Simulation summary

Formula	Symmetry	System	Functional	Remark	Result	lab value
MgZn2S3	P3m1	neutral S vacancy (next to 4 Zn), 24-atom cell	LDA	-	computed widest gap near the Fermi level 1.507 eV; computed gap between filled and empty levels 1.507 eV	-
GeSi3O8	Cmmm	-	GGA-PBE	-	computed widest gap near the Fermi level 3.915 eV; computed gap between filled and empty levels 3.915 eV	-
GaAl₂N₃	No. 186	-	LDA	-	computed widest gap near the Fermi level 3.019 eV; computed gap between filled and empty levels 3.019 eV	GaAl2N3 (alloy, P63mc): band gap = 4.87 eV (film, optical transmittance and reflectance)
MgCdTe₂	No. 160	vanadium at the cadmium position, 1 in 7	PBE0	doubtful	computed widest gap near the Fermi level 2.383 eV; net spin moment of the cell 3 μB; largest spin moment on one atom 2.618 μB	-
Mg₂HgZn₂Te₅	No. 8	neutral Mg(Te) defect (site 1 of 5), 30-atom cell	HSE06@PBE	-	computed widest gap near the Fermi level 0.700 eV; computed gap between filled and empty levels 0.700 eV	-
rock-salt scandium nitride	No. 225	neutral v(Sc) defect, 32-atom cell	optB88-vdW	-	computed widest gap near the Fermi level 0.405 eV; computed gap between filled and empty levels 0.000 eV	undoped ScN (Fm-3m): band gap = 0.9 eV
SnSi₄Ge₅	No. 8	-	GFN1-xTB (tight binding)	-	computed widest gap near the Fermi level 0.340 eV; computed gap between filled and empty levels 0.340 eV	-
KSbO3	R-3	Ag substituting for K, 1 in 8	RPBE	-	computed widest gap near the Fermi level 2.202 eV; computed gap between filled and empty levels 2.202 eV	-
zinc-blende SiGe	F-43m	-	GFN1-xTB (tight binding)	-	computed widest gap near the Fermi level 0.340 eV; computed gap between filled and empty levels 0.340 eV	Si0.5Ge0.5 (alloy, amorphous): optical gap = 1.43 eV (film, hydrogenated a-Si,Ge:H, about 50 at.% Ge, magnetron sputtered, Tauc plot)
ScTaO4	Pc	Hf substituting for Ta, 1 in 4	GGA-PBEsol	-	computed widest gap near the Fermi level 3.096 eV; computed gap between filled and empty levels 0.000 eV	-
In3PAs2	P3m1	Si substituting for P, 1 in 4	HSE	-	computed widest gap near the Fermi level 0.647 eV; computed gap between filled and empty levels 0.000 eV	undoped In3PAs2 (alloy, F-43m): band gap = 0.7 eV (0 K, transmission edge and photoluminescence)
GeSi₃	No. 1	P(Ge) defect (site 1 of 3), 1 in 6	GFN1-xTB (tight binding)	-	computed widest gap near the Fermi level 0.440 eV; computed gap between filled and empty levels 0.000 eV	-
GaS	-	sheet	HSE	-	computed widest gap near the Fermi level 3.329 eV; computed gap between filled and empty levels 3.329 eV	-
Bi₂Sb₂Se₃Te₃	No. 8	Sn(Bi) defect (next to 6 Se), 1 in 6	r²SCAN+rVV10	-	computed widest gap near the Fermi level 0.259 eV; computed gap between filled and empty levels 0.000 eV	-
Bi₄S₃Te₃	-	I(S) defect (3-fold site) in a sheet, 1 in 6	GGA-PBE	-	computed widest gap near the Fermi level 0.562 eV; computed gap between filled and empty levels 0.000 eV	-
beryllium bromide	No. 15	Sb(Be) defect, 1 in 10	HSE06@PBE	-	computed widest gap near the Fermi level 2.007 eV; computed gap between filled and empty levels 1.753 eV; net spin moment of the cell 1 μB; largest spin moment on one atom 0.313 μB	-
delafossite CuInO2	R-3m	-	GGA-PBEsol	-	computed widest gap near the Fermi level 0.380 eV; computed gap between filled and empty levels 0.380 eV	-
CdZnSeTe	No. 8	neutral Zn(Cd) defect, under +2.25% of biaxial strain in the (11-20) plane (on the ordered crystal's own axes), 32-atom cell	GGA-PBE	-	computed widest gap near the Fermi level 0.359 eV; computed gap between filled and empty levels 0.359 eV	-
Al₄SbPAs₂	No. 6	-	HSE06@PBE	-	computed widest gap near the Fermi level 1.295 eV; computed gap between filled and empty levels 1.295 eV	-
W₂S₃Se	No. 31	-	PBE+D3(BJ)	-	computed widest gap near the Fermi level 0.890 eV; computed gap between filled and empty levels 0.890 eV	-
W₃MoO₁₂	No. 8	-	HSE	doubtful: the cell's symmetry or starting geometry may have kept it from a lower structure	computed widest gap near the Fermi level 2.348 eV; computed gap between filled and empty levels 2.348 eV	-
Lu₃GaO₆	No. 148	-	GGA-PBEsol	-	computed widest gap near the Fermi level 3.738 eV; computed gap between filled and empty levels 3.738 eV	-
InGaAl2N4	P-42m	neutral N interstitial, 64-atom cell	GGA-PBE	-	computed widest gap near the Fermi level 0.990 eV; computed gap between filled and empty levels 0.990 eV	-
InAl₂N₃	No. 156	neutral v(N) defect (site 1 of 6), 36-atom cell	GGA-PBEsol	-	computed widest gap near the Fermi level 1.248 eV; computed gap between filled and empty levels 0.000 eV	-
Li₃SbTe₄	No. 215	neutral Te(Sb) defect, 32-atom cell	GGA-PBE	-	computed widest gap near the Fermi level 0.534 eV; computed gap between filled and empty levels 0.079 eV	-
MgZn₄O₅	No. 160	-	RPBE+D3	-	computed widest gap near the Fermi level 1.093 eV; computed gap between filled and empty levels 1.093 eV	Mg0.2Zn0.8O (wurtzite, P63mc): band gap = 3.58 eV (film, 300 K, UV-Vis transmittance and reflectance)
KLaTi₂O₆	No. 8	-	HSE	-	computed widest gap near the Fermi level 3.550 eV; computed gap between filled and empty levels 3.550 eV	-
strontium titanate	No. 6	Y(Sr) defect, 1 in 6	GGA-PBEsol	-	computed widest gap near the Fermi level 2.098 eV; computed gap between filled and empty levels 0.000 eV	undoped SrTiO3 (perovskite): band gap = 3.2 eV (approximate value)
zinc-blende aluminum phosphide	No. 216	Ga(Al) defect, 1 in 16	LDA	-	computed widest gap near the Fermi level 1.504 eV; computed gap between filled and empty levels 1.504 eV	undoped AlP (F-43m): band gap = 2.5 eV (300 K)
SnGeSiN₄	No. 6	Al(Sn) defect (site 1 of 2), 1 in 4	HSEsol	-	computed widest gap near the Fermi level 2.339 eV; computed gap between filled and empty levels 0.000 eV; largest spin moment on one atom 0.206 μB	-
Hf₂Si₃C₅	No. 8	-	HSE	-	computed widest gap near the Fermi level 1.526 eV; computed gap between filled and empty levels 1.526 eV	-
Ga₅AlN₆	No. 157	C(N) defect (site 3 of 3), 16.7% C	vdW-DF	-	computed widest gap near the Fermi level 2.255 eV; computed gap between filled and empty levels 0.000 eV	-